Computed values

At the DFT-PBE level, cubic GaAs (-1% uniaxial strain along [111]) shows an average volume per atom of 23.8 A^3/atom. Measurements on unstrained GaAs (F-43m) find a volume of 22.59 Å³/atom (diffraction).
According to PET-OMAD-S+D3(BJ) (machine-learned potential), ordered AlSe0.75S0.25 (No. 156) (+1% uniaxial strain along [11-20]) has an average volume per atom of 22.7 A^3/atom.
At the GFN1-xTB (tight binding) level, w-BN (P63mc) (-1.6% biaxial strain in the (11-20) plane) shows an average volume per atom of 5.7 A^3/atom. When unstrained BN (F-43m) is measured, the volume is 5.91 Å³/atom (diffraction).
According to DFT-r2SCAN, ordered Hf0.5Ti0.5Si (No. 11) (-1.2% biaxial strain in the (001) plane) has an average volume per atom of 15.7 A^3/atom.